hexagonal TiPdGe (P6̄2m, #189), -1% [112̄0] uniaxial strain
functional: N12
volume: 15.1 Å³ per atom
experiment: unstrained TiPdGe (P-62m): volume 15.52 Å³/atom (293 K, diffraction)

tetragonal NaAg₄Br₅ (I4/mmm, #139), (001) biaxial strain, ε = -1.6%
functional: r2SCAN meta-GGA
lowest optical phonon at the zone centre (negative if imaginary): 21.45 cm⁻¹

tetragonal LaCuGe₂Si (I4mm, #107)
functional: DFT (PBEsol)
volume: 18.5 Å³ per atom

B-V₂O₅
functional: PET-OMat-S+D3(BJ) (machine-learned potential)
volume: 10.4 Å³ per atom
experiment: V2O5 (Pmmn): volume 12.91 Å³/atom (diffraction)

ZrAl3 (Pm-3m), at 12 GPa
functional: r2SCAN meta-GGA
lattice constant a: 3.964 Å
density: 4.591 g/cm³
mean distance to the nearest neighbour: 2.803 Å
experiment: ZrAl3 (tetragonal, I4/mmm) at ambient pressure: density 4.1 g/cm³; ZrAl3 (L1_2, Pm-3m) at ambient pressure: a = 4.073 Å

tetragonal CdHg₂MgTe₄ (I4̄, #82)
functional: HSE06 hybrid DFT
computed smallest direct gap: 1.153 eV

trigonal SnGe₂ (P3̄m1, #164), (0001) biaxial strain, ε = +1%
functional: r2SCAN meta-GGA
lattice constant a: 4.275 Å
lattice constant c: 10.34 Å
density: 5.358 g/cm³
mean distance to the nearest neighbour: 2.519 Å
shortest distance from Ge to its first shell of neighbours: 2.463 Å
longest distance from Ge to its first shell of neighbours: 2.633 Å

CoIn (Pm-3m)
functional: HSE06 hybrid DFT
remark: doubtful
volume: 17.2 Å³ per atom